We ran Meep, on r2SCAN with the gap of HSE06 on Tl2Ti2O7 (P212121) and found that its wire-grid polarizer extinction ratio at 248 nm is 57.5 dB and its wire grid polarizer transmission (248 nm) is 41 %.
We ran linear response in r2SCAN on dimolybdenum boride (I4/m, #87) (spin-orbit: if heavy) and found that its electron-phonon coupling constant is 0.73.
When scheelite-type strontium molybdate (I41/a, #88) is calculated with r2SCAN+U, the BTE-calculated LTC along the a axis at room temperature using r2SCAN+U is 3.88 W m⁻¹ K⁻¹, the κ_lat,b (300 K, BTE, r²SCAN+U) is 3.88 W m⁻¹ K⁻¹, the κph ∥ c (300 K, BTE, r2SCAN with Hubbard U) is 3.33 W m⁻¹ K⁻¹, the maximum directional κL at room temperature from the r2SCAN+U phonon Boltzmann transport equation is 3.88 W m⁻¹ K⁻¹, the phonon mean free path at 50% cumulative lattice thermal conductivity at room temperature (BTE, r2SCAN+U) is 16.4 nm and the r2SCAN+U BTE mean phonon thermal conductivity at room temperature neglecting phonon-isotope scattering is 3.75 W m⁻¹ K⁻¹. Experiment gives SrMoO4 (I41/a) a thermal conductivity of 4.2 W/(m K) (in the basal plane, 300 K) and a thermal conductivity of 4.16 W/(m K) (along c, 295 K, quoted from Flournoy and Brixner 1965).
We ran DFT-HSE06 on O2PtZn (P-4m2, #115) and found that its cell volume per atom is 12.4 Å³ per atom.
When LiSr2Ge6 (Amm2) is calculated with DFT-r2SCAN, the crystallographic density Dx is 5.08 g/cc, the ΔE vs. competing phases is 174 meV per atom, the cohesion energy is 3.45 eV/atom and the N(EF) is 0.36 per eV per atom.
When Ag2BaCu2Se4Tl (Cmm2, #35) is calculated with DFT-r2SCAN, the heat of formation is -0.65 eV/atom.
We ran r2SCAN with the gap of G₀W₀@r2SCAN, with independent particles on NaLiYScSeS3 (R3m) (gap: G0W0, wavelength: 193, period: 100, width: 30, height: 150) and found that its film RI at 193 nm is 2.27 and its imaginary refractive index k of the film at 193 nm is 1.32.
When the (110) face of Cr2Zr (I41/amd, #141) is calculated with DFT-r2SCAN, the work function φ is 3.91 eV.
When MgS2 (Pa-3) is calculated with DFT-r2SCAN, the calculated bandgap is 2.81 eV.
We ran the bands' velocities (r2SCAN, with PBEsol's spin-orbit correction) on GaPt3Zn2 (Pmmm, #47) (spin-orbit: if heavy) and found that its bare plasma frequency from the r2SCAN functional, after any correction for spin-orbit effects is 6.60 eV.
We ran DFT-r2SCAN on the (100) face of GaSbSe2Zn2 (Imm2, #44) and found that its surface formation energy is 0.46 J m⁻².
When CMo2N3Ti2 (P63/mmc, #194) is calculated with DFT-r2SCAN, the cell volume per atom is 9.8 Å³ per atom.